First-principles data

According to DFT-r2SCAN, the strontium lanthanum tantalum oxide Sr2LaTa3O11 in Immm, orthorhombic has an atomic volume of 14.3 Å^3/atom. When it is measured, the volume is 13.71 Å³/atom (diffraction).
At the r2SCAN+rVV10 level, MgScAlO4 in P2/m shows a density of 3.57 g/cm^3, a signed distance to the hull of all other phases (positive above) of 39 meV atom⁻¹ and a cohesion energy of 6.47 eV atom⁻¹.
At the DFT-r2SCAN level, the (100) surface of Y3Au4Al7 intermetallic in Immm, orthorhombic shows an E_vac − EF of 4.24 eV.
According to a learned potential (on structures that it relaxed and DFT didn't), spinel Zn2SnO4 in Fd-3m (ion: H, by: interstitial, directions: 1) has a hydrogen interstitial migration energy along the most favorable pathway (machine-learning potential) of 0.235 eV.
At the r2SCAN+rVV10 level, the strontium tungsten oxide Sr7W4O19 in C2/m, monoclinic shows a G of 60 GPa and an elastic modulus (E) of 153 GPa.
According to DD-r2SCANH with spin-orbit coupling, CdAlAsSe in R3m, rhombohedral has a computed bandgap energy of 2.16 eV.
At the DFT-PBEsol level, ordered TiGe0.5Si1.5 in Pmmn, orthorhombic shows a heat of formation of -0.62 eV atom⁻¹.
According to DFT-r2SCAN, the (30-31) surface of δ-molybdenum mononitride in P6_3mc, hexagonal has a γ_surf of 2.47 J m⁻².